Computed values

compound & space group & system & functional & remark & result & measured \\
\hline
La2Si2ON4 & P21 & (101) surface & DFT-PBEsol & - & surface energy γ 1.20 J/m² & - \\
TaMoO4 & I41md, tetragonal & temperature: 300 & Boltzmann equation in r²SCAN+U & without scattering by spins & average lattice thermal conductivity at 300 K (r2SCAN+U) 15.82 W/mK; κ_lat along the lowest-conductivity axis (T = 300 K, BTE, r²SCAN+U) 14.33 W/mK; ratio of maximum to minimum directional lattice thermal conductivity at 300 K from the Boltzmann transport equation with r2SCAN+U 1.31 & - \\
GeSb2O5 & Cmc21, orthorhombic & - & Meep, on r²SCAN+rVV10 with the gap of HSE06 & - & wire-grid polarisation extinction ratio for 193 nm light 33.3 dB; 193 nm transmittance as a wire-grid polarizer 26 % & - \\
Fe6WO12 & R-3, rhombohedral & - & DFT-r2SCAN & - & total magnetic moment per atom 0.00 μB per atom & - \\
Ca4La3Mg5Ag6Au5Te7 & P4mm, tetragonal & - & DFT-PBEsol & - & formation enthalpy -0.92 eV per atom & - \\
(01-15)-oriented NaSn4As3 surface & R-3m, rhombohedral & - & DFT-r2SCAN & - & surface energy γ 0.41 J/m² & - \\
(100)-oriented Sr4Ta3VO12 surface & P4/mnc, tetragonal & - & DFT-r2SCAN & - & surface energy γ 1.15 J/m² & - \\
ScHfN2 & P63/mmc, hexagonal & - & DFT-r2SCAN & - & electrical resistivity at 300 K 22.0 μΩ-cm & - \\
monoclinic YNbO4 & - & - & DFT-r2SCAN & - & shear modulus of elasticity 63 GPa; Young's modulus 167 GPa & - \\
HgZnBr4 & R-3m, rhombohedral & - & r²SCAN+rVV10 & - & formation enthalpy -0.73 eV per atom & - \\
LaScO3 & R3c, rhombohedral & - & DFT-HSE06 & - & computed smallest direct gap 5.87 eV; computed band gap with SOC 5.87 eV & LaScO3 (Pnma): band gap 6.0 eV (onset of optical conductivity) \\
BaAg4Cd & Cmmm, orthorhombic & spin-orbit: if heavy & DFT-r2SCAN & - & ρph(300 K) along the best-conducting direction (r2SCAN, SOC-corrected where applicable) 9.35 μΩ-cm; r2SCAN electrical resistivity anisotropy ratio (max/min, including any SOC correction) 3.50; phonon contribution to the resistivity at 77 K from Ziman's formula with the r2SCAN functional and any spin-orbit coupling (SOC) correction 3.82 μΩ-cm; relative increase in electron-phonon resistivity with temperature at 300 K in r²SCAN (spin-orbit correction included, if any) 0.340 % per K; r2SCAN Drude scattering time τ of electrons at 300 K, including any SOC correction 9.1 fs; plasma frequency (r2SCAN, with any SOC correction) 5.62 eV & - \\
GeP3 & R-3m & - & r²SCAN+D4 & - & total magnetic moment per atom 0.00 μB per atom & - \\
Ga2OF4 & P-3c1, trigonal & - & DFT-r2SCAN & - & total magnetic moment per atom 0.00 μB per atom & - \\
Li3AgPb2Te4 & P-3m1, trigonal & - & r²SCAN+rVV10 & - & calculated density 6.30 g/cm3; energy relative to competing phases 27 meV per atom; cohesive energy 3.14 eV per atom & - \\
niningerite (MgS) & - & - & r²SCAN+U+rVV10 & - & total magnetic moment per atom 0.00 μB per atom & - \\
KNi2CoO6 & P1, triclinic & - & r²SCAN+U & - & computed energy gap 0.36 eV & - \\
LiTl2CrF6 & Fm-3m, cubic & - & DFT-r2SCAN & - & mean atomic volume 13.8 Å3/atom & - \\
(001)-oriented NbFeRuAl surface & P4/nmm, tetragonal & NSP calculation & DFT-r2SCAN & - & surface energy γ 3.16 J/m² & - \\
Ba2GeP4 & I-42d, tetragonal & - & DFT-r2SCAN & - & calculated density 4.15 g/cm3; energy relative to competing phases -3 meV per atom; cohesive energy 3.94 eV per atom & - \\
BiCd2AlCl4 & I41/amd & - & DFT-r2SCAN & - & computed energy gap 0.93 eV & - \\
Bi2Cu3PdO7 & P2/m, monoclinic & - & DFT-r2SCAN & - & total magnetic moment per atom 0.00 μB per atom & - \\
ZnGeF6 & Fm-3m, cubic & - & DFT-HSE06 & or more & HSE06 minimum direct CB1–CB2 splitting near the CBM 3 eV; smallest vertical energy difference, up to 5 eV, between the electron band and the next band near the conduction band edge in HSE06 5.00 eV & - \\
LiGaO2 & I-42d, tetragonal & temperature: 300 & DFT-r2SCAN & - & κL along c at 300 K (r2SCAN-BTE) 32.27 W/mK & LiGaO2 (Pna21): thermal conductivity 17 W/(m K) (single crystal, 295 K, 3-omega) \\
(10-1)-oriented BiBO3 surface & Cc, monoclinic & - & DFT-r2SCAN & - & surface energy γ 0.43 J/m² & - \\
MgRhIrS4 & Imma, orthorhombic & - & DFT-r2SCAN & - & total magnetic moment per atom 0.00 μB per atom & - \\
ZnGeN2 & I-42d & (116) surface & DFT-r2SCAN & may be polar & surface energy γ 2.37 J/m² & - \\
(110)-oriented Mg2PtGa surface & F-43m, cubic & - & DFT-r2SCAN & - & surface energy γ 0.72 J/m² & - \\
(100)-oriented Bi8Zr3Ti5O28 surface & P1, triclinic & - & DFT-r2SCAN & - & surface energy γ 0.77 J/m² & - \\
Cs2PbSnBi2 & P212121, orthorhombic & - & DFT-HSE06 & - & computed energy gap 1.43 eV & - \\
LiCu3H4 & Pmn21, orthorhombic & - & DFT-HSE06 & - & computed smallest direct gap 2.26 eV; calculated density 5.06 g/cm3; energy relative to competing phases 13 meV per atom & - \\
(331)-oriented LiNi2Sn surface & Fm-3m, cubic & NSP calculation & DFT-r2SCAN & - & WF 3.81 eV & - \\